Simulation summary

HSE06+D3(BJ) gives TiSnS4 (P3m1) (under biaxial strain of -2% in the (0001) plane) a theoretical min. direct gap of 1.315 eV. vdW-DF2 gives A-lanthanum oxide a theoretical E_gap of 3.8 eV. Measurements on La2O3 (P-3m1) find a band gap of 5.4 eV. SCAN+rVV10 gives CsRbAuSb (P21/m) (remark: doubtful) an electron effective mass of 0.62 m₀. HSE06 predicts that Al4NPSb2 (Pm) (remark: doubtful: it includes the strain energy of another functional's geometry) has a formation energy from the elements of -0.4 eV atom⁻¹. LDA predicts that Ta2NbRe (Fm-3m) has a N(E) within ~0.2 eV of EF of 0.695 states/eV per atom and a mean Fermi speed of 6.778 10⁵ m/s. HSE06 predicts that RbLiZnO2 (P3m1) has a theoretical E_gap of 3.4 eV. MACE-MPA-0 (machine-learned potential) gives CaRu2C2 (Fddd) a formation energy from the elements of -0.1 eV atom⁻¹. PBEsol gives BaCaPBr (R-3m) an electron effective mass of 0.67 m₀. mBEEF predicts that dicalcium cuprate (Ca2CuO3) (Immm) ([001] axis strained uniaxially by +1.5%) has a N(E) within ~0.2 eV of EF of 0.120 states/eV per atom. LDA predicts that WSTe (P-3m1) (on the lattice of HfSTe) has a N(E) within ~0.2 eV of EF of 0.380 states/eV per atom. LDA gives ordered Cs0.5Li0.5CuBr2 (I222) an electron effective mass of 0.51 m₀. r2SCAN predicts that RhAsSe (Pmn21) has a lattice parameter a of 3.749 angstrom, a unit-cell parameter b of 4.899 angstrom, a c-axis lattice parameter of 5.975 angstrom, a calculated density of 7.772 g/cm3, a ⟨dNN⟩ of 2.444 angstrom and a mean separation ⟨d⟩ between selenium and its 4 closest neighbors of 2.502 angstrom. When RhAsSe (pyrite type, Pa-3) is measured, the density is 8.16 g/cm³ (298 K, X-ray density). r²SCAN+D3(BJ) gives SeS2 (C2) (+0.5% uniaxial strain along [010]) (remark: doubtful: two programs disagree under rev-vdW-DF2) a unit-cell parameter b of 4.358 angstrom. PBEsol predicts that Ca2PtSe (R-3m) has a lowest optical-branch frequency at the BZ center (negative for an imaginary mode) of 89.53 cm^-1. SevenNet-l3i5 (machine-learned potential) gives Ni4Ga3Ge (P4/mmm) (remark: doubtful: it relaxed to a cell whose proportions differ from the given one's by over 8%) a C11 of 137.4 GPa, a C12 of 160.2 GPa, a C13 of 139.8 GPa, a C33 of 181.2 GPa and a C44 of 37.90 GPa. HISS gives CdHg3STe3 (Amm2) a theoretical E_gap of 0.5 eV. HISS gives Zr2PdAl3 (R-3m) (remark: without LO-TO splitting) a highest phonon wavenumber at q = 0 (without LO–TO splitting) of 457 cm^-1. RS-DDH gives potassium selenide (K2Se) (Fdd2) a theoretical E_gap of 3.9 eV. PBEsol+D3 gives barium thiosilicate (Ba2SiS4) (Ama2) a theoretical min. direct gap of 3.196 eV. r²SCAN+SOC predicts that HfPbO4 (P-421m) has a theoretical E_gap of 1.5 eV. HSE06 predicts that lutetium oxide (Lu2O3) (P-3m1) (at p = 8 GPa) has a theoretical min. direct gap of 5.850 eV. Measurements on Lu2O3 (Ia-3) at ambient pressure find a band gap of 5.5 eV (optical edge). MS-PBEl predicts that Ga4Ge2TeSe (I-4) has an energy of mixing ΔE_mix (reference states: Ga2GeTe and Ga2GeSe, both in space group I-42d) of 7.007 meV atom⁻¹. SCAN gives Ru3Pt2Ni (P4/mmm) (under biaxial strain of -0.75% in the (100) plane) a N(E) within ~0.2 eV of EF of 1.118 states/eV per atom. LDA gives B2AsN (P-4m2) (+0.5% biaxial strain in the (001) plane) (remark: without LO-TO splitting) a highest phonon wavenumber at q = 0 (without LO–TO splitting) of 845 cm^-1.